{"compound": "HfZr2TiN4", "space_group": "I-4m2", "method": "DFT-PBE", "electronic density of states near the Fermi level (within about 0.2 eV) [states/eV per atom]": 0.364}
{"compound": "ordered Mg0.75Zn0.25O", "space_group": "I4/mmm", "system": "+3.6% biaxial strain in the (001) plane, other dimensions held", "method": "DFT-PBE", "total energy per atom referenced to zero strain [meV/atom]": 23.81, "half-trace of the in-plane stress tensor (compression negative) [GPa]": 10.32}
{"compound": "Al2GaP3", "space_group": "P3m1", "method": "DFT-PBEsol", "mean atomic volume [Å³/atom]": 20}
{"compound": "AlAu2Ti", "space_group": "Fm-3m", "method": "PET-OMAD-S (machine-learned potential)", "bulk modulus [GPa]": 143}
{"compound": "PbMgSe2", "space_group": "R-3m", "system": "on the lattice of PbCdSe2", "method": "DFT-PBEsol", "bulk modulus [GPa]": 50}
{"compound": "rock-salt hafnium(III) nitride", "system": "+2.4% biaxial strain in the (110) plane, other dimensions held", "method": "DFT-PBEsol", "EPC constant λ": 0.818, "mean free path le of conduction electrons at 300 K [nm]": 4.975}
{"compound": "InScGaN3", "space_group": "I4mm", "method": "PET-MAD-S 1.6 (machine-learned potential)", "mean atomic volume [Å³/atom]": 11}
{"compound": "C15 Au2Na", "method": "revPBE+D3(BJ)", "remark": "without LO-TO splitting", "top zone-centre optical mode [cm-1]": 223}
{"compound": "Be", "space_group": "P63/mmc", "method": "DFT-PBEsol", "ρ0 × λ (∥ c) [10⁻¹⁶ Ω m²]": 23.83}
{"compound": "In2AgNi", "space_group": "Fm-3m", "method": "DFT-PBEsol", "remark": "without LO-TO splitting", "top zone-centre optical mode [cm-1]": 142}
{"compound": "epsilon-HfH2", "space_group": "I4/mmm", "method": "AM05", "theoretical band gap [eV]": 0.0}
{"compound": "indium oxide fluoride (InOF)", "space_group": "R-3m", "method": "HSE06@PBE", "theoretical band gap [eV]": 3.1}
{"compound": "Lu", "space_group": "P63/mmc", "system": "at 1 GPa", "method": "PBE+D3", "theoretical band gap [eV]": 0.0, "experimental value": "Lu (P63/mmc) at ambient pressure: band gap = 0 eV (a metal, no gap)"}
{"compound": "TiAl2", "space_group": "P-3m1", "method": "DFT (LDA)", "electronic density of states near the Fermi level (within about 0.2 eV) [states/eV per atom]": 0.902, "average Fermi velocity [10⁵ m/s]": 3.944}
{"compound": "Ta3Au", "space_group": "Pm-3n", "system": "on the lattice of Zr3Au", "method": "DFT-r2SCAN", "electronic density of states near the Fermi level (within about 0.2 eV) [states/eV per atom]": 1.401}
{"compound": "Ge2SiC", "space_group": "P-4m2", "system": "-3% uniaxial strain along [001]", "method": "DFT-PBEsol", "mean atomic volume [Å³/atom]": 16}
{"compound": "calcium carbodiimide (CaCN2)", "space_group": "R-3m", "system": "at 6 GPa", "method": "HSE06@PBE", "theoretical band gap [eV]": 5.1}
{"compound": "MoNbTaP3", "space_group": "P3m1", "method": "PET-OMat-S (machine-learned potential)", "VRH shear modulus G [GPa]": 124.3, "Young's modulus (Voigt–Reuss–Hill average) [GPa]": 307.6, "elastic stiffness coefficient c11 [GPa]": 284.5, "elastic stiffness coefficient c12 [GPa]": 111.2, "elastic stiffness coefficient c13 [GPa]": 141.1, "elastic stiffness coefficient c33 [GPa]": 450.8}
{"compound": "AlCuTi2", "space_group": "P4/mmm", "method": "MACE-MPA-0 (machine-learned potential)", "remark": "without LO-TO splitting", "top zone-centre optical mode [cm-1]": 302}
{"compound": "zinc-blende cadmium(II) selenide", "system": "-0.5% biaxial strain in the (001) plane", "method": "DFT-PBE", "hole effective mass (harmonic mean over directions) [m₀]": 0.160, "total energy per atom referenced to zero strain [meV/atom]": 0.152, "half-trace of the in-plane stress tensor (compression negative) [GPa]": -0.172, "experimental value": "unstrained CdSe (P63mc): hole mass = 0.6 m_e (density-of-states)"}
{"compound": "Li3Ga2", "space_group": "R-3m", "system": "+5.4% shear strain between [0001] and [11-20]", "method": "DFT-PBEsol", "average nearest-neighbour interatomic distance [angstrom]": 2.597, "minimum first-shell coordination distance d_min of Li [angstrom]": 2.590, "maximum first-shell Li–neighbour separation r_max [angstrom]": 3.216}
{"compound": "germanium carbide (GeC)", "space_group": "R-3m", "system": "+1.2% uniaxial strain along [0001]", "method": "RPBE", "electron effective mass [m₀]": 0.31}
{"compound": "maldonite (BiAu2)", "method": "DFT-PBE", "electronic density of states near the Fermi level (within about 0.4 eV) [states/eV per atom]": 0.258}
{"compound": "B2 MgY", "space_group": "Pm-3m", "method": "DFT-PBEsol", "EPC constant λ": 0.540, "mean free path le of conduction electrons at 300 K [nm]": 2.668}